monoclinic ruthenium iridium nickel silicide (Ru<sub>2</sub>IrNiSi<sub>8</sub>) (space group P2/m) was studied in LAK (remark: doubtful: it includes the strain energy of another functional's geometry), where its E<sub>form</sub> equals -0.25 eV atom⁻¹.
An atomically thin sheet of rhombohedral GST124 (GeSb<sub>2</sub>Te<sub>4</sub>) (space group R3m) (number of layers: 1) was studied in DFT (LDA) (remark: doubtful), where its ionisation energy equals 4.76 eV.
Within DFT-PBEsol, rhombohedral Al<sub>2</sub>CTe (11-20) (space group R3m) (film 7.3 angstroms in thickness) (remark: doubtful: it includes the strain energy of another functional's geometry) is found to have a surface energy of 0.60 J m⁻².
A neutral Ti interstitial in HfTiZr2O8 (space group C222) (36-atom cell) was studied in PBEsol0, where its theoretical maximum gap around the Fermi energy equals 4.057 eV and its theoretical energy gap between occupied and unoccupied states equals 1.356 eV.
rhombohedral ordered PbS<sub>0.75</sub>Se<sub>0.25</sub> (space group R-3m) was studied in PET-MAD-S 1.6 (machine-learned potential), where its E<sub>form</sub> equals -0.70 eV atom⁻¹.
hexagonal Mg-Pb compound MgPb<sub>3</sub> (11-20) (space group P-6m2) (film 7.0 angstroms in thickness) was studied in DFT-PBE, where its electron work function equals 3.58 eV.
A neutral O-site vacancy (site 5 of 6) in monoclinic ordered Ga<sub>0.5</sub>Al<sub>1.5</sub>O<sub>3</sub> (space group Cm) (30-site supercell, all Δμ = 0 relative to the elemental phases) was studied in DFT-PBE, where its energy of formation equals 5.14 eV.
Within optB88-vdW, macedonite (lead titanate) (ε<sub>biaxial</sub> = +2%, strain plane (001)) is found to have a theoretical maximum gap around the Fermi energy of 1.643 eV and a theoretical energy gap between occupied and unoccupied states of 1.643 eV.
rhombohedral copper aluminum hafnium oxide (CuAlHf<sub>2</sub>O<sub>6</sub>) (space group R3) was studied in hybrid DFT (HSE06), where its theoretical energy band gap equals 3.59 eV.
A (11-20)-oriented surface of trigonal titanium tantalum carbide (TiTaC) (space group P3m1) (film 9.2 angstroms in thickness) was studied in DFT-PBEsol, where its D(E) averaged from about 0.2 eV below to about 0.2 eV above E<sub>F</sub> equals 0.773 states/eV per atom.
Within DFT (r2SCAN), the (110) surface of V2MnCo (space group P4/mmm) (8.1 Å film) (remark: doubtful: it includes the strain energy of another functional's geometry) is found to have a surface energy of 2.92 J m⁻².
Ge incorporated on the Al sublattice in trigonal In<sub>2</sub>AlP<sub>2</sub>As (space group P3m1) (1/4 substitution) was studied in DFT (LDA), where its theoretical energy gap between occupied and unoccupied states equals 0.000 eV.
A neutral S-site vacancy (site 1 of 3) in monoclinic ordered MoS<sub>1.5</sub>Se<sub>0.5</sub> (space group Pm) (36-site supercell, all Δμ = 0 relative to the elemental phases) was studied in r2SCAN+D3(BJ), where its energy of formation equals 3.40 eV.
Measurements on bulk SiO2 (P42/mnm) find an optical gap of 8.75 eV (single crystal, 290 K, optical absorption threshold). rutile-type silica (110) (film 6.0 angstroms in thickness) was studied in PBE+D3, where its theoretical energy band gap equals 4.00 eV.
Mg incorporated on the Cu sublattice in tetragonal lanthanum copper oxytelluride (LaCuOTe) (space group P4/nmm) (12.5% Mg-doped) was studied in DFT-PBE, where its a equals 4.198 angstrom, its lattice parameter c equals 9.587 angstrom, its mean distance between the dopant and its 8 nearest neighbours equals 2.907 angstrom and its per-atom volume change ΔV/V<sub>0</sub> equals 2.112 %.
A neutral Li interstitial in YSc5N6 (space group P-3m1) (36-atom cell) was studied in DFT-PBEsol, where its D(E) averaged from about 0.4 eV below to about 0.4 eV above E<sub>F</sub> equals 0.068 states/eV per atom.
orthorhombic Hf-Zr-Au-Ag compound HfZr<sub>5</sub>Au<sub>2</sub>Ag (space group Fmm2) was studied in DFT-PBEsol, where its theoretical energy band gap equals 0.00 eV.
Within DFT-PBE, the (110) surface of HfTaC2 (space group P4/mmm) (4.6 Å film) is found to have a mean NN distance of 2.211 angstrom, a slab thickness between the outermost nuclei of 2.315 angstrom and a shortest interatomic distance d<sub>min</sub> of 2.146 angstrom.
Within DFT-PBEsol, orthorhombic Sn<sub>4</sub>SiCGe<sub>4</sub> (space group Imm2) is found to have an E<sub>form</sub> of 0.31 eV atom⁻¹.
A neutral O interstitial in InGaO3 (space group R-3) (40-atom cell, from the pure elements) was studied in MACE-MPA-0+D3(BJ) (machine-learned potential), where its energy of formation equals 1.96 eV.
The (001) surface of PtAs2 (space group C2/m) (5.5 Å film) was studied in DFT-PBEsol, where its electron work function equals 4.61 eV.
A (010)-oriented surface of orthorhombic iridium germanide (IrGe) (space group Pnma) (film 7.1 angstroms in thickness) was studied in DFT (r2SCAN), where its surface energy equals 1.73 J m⁻².
C substituting for N in δ′-NbN (space group P63/mmc) (1 in 18) was studied in DFT-PBE, where its substitutional energy equals 1.02 eV.
Within optB86b-vdW, anti-CdI2-type tantalum hemicarbide (10-10) (film 5.4 angstroms in thickness) is found to have a D(E) averaged from about 0.2 eV below to about 0.2 eV above E<sub>F</sub> of 0.998 states/eV per atom.